- ordered Mg₀.₆₂₅Zn₀.₃₇₅Se₂ (R3̄): r2SCAN+rVV10 calculated band gap 1.66 eV
- ordered Sn₀.₈Si₀.₂Te (P1): HSE calculated band gap 0.38 eV
- Ga3AlO6 (R-3): HSE calculated band gap 5.28 eV [expt.: Al0.5Ga1.5O3 (alloy, monoclinic beta, C2/m): band gap 5.15 eV (film, XPS energy loss onset)]
- CoMnP₈ (P1̄): HSE calculated band gap 0.00 eV